Within GGA-PBE, ReNF (I4/m) is found to have a magnetic moment of 0.00 μB/atom. Within r²SCAN, Li2HgO2 (Amm2) is found to have an enthalpy of formation of -1.37 eV atom⁻¹. WOsB (Fddd) (no spin) was studied in r²SCAN, where its calculated density equals 18.20 g cm⁻³, its cohesive energy equals 7.51 eV atom⁻¹ and its density of states at the Fermi level equals 0.32 per eV per atom. CsOsCl6 (F-43m) was studied in r2SCAN+rVV10, where its enthalpy of formation equals -1.17 eV atom⁻¹. CdSeO3 (R3c) was studied in r²SCAN, where its volume per atom equals 13.9 Å³ per atom. As measured, CdSeO3 (Pnma) has a volume of 13.43 Å³/atom (298 K, diffraction). CrTcSbO6 (P-421m) was studied in r2SCAN+U, where its calculated band gap equals 1.31 eV. Within GGA-PBE, AuIrF8 (P-421m) is found to have a calculated density of 4.41 g cm⁻³, an E_compound − E_competing phases of 14 meV/atom, a cohesive energy of 3.28 eV atom⁻¹ and a density of states at the Fermi level of 0.70 per eV per atom. CoO(OH) (C2/m) was studied in r²SCAN, where its magnetic moment equals 0.00 μB/atom.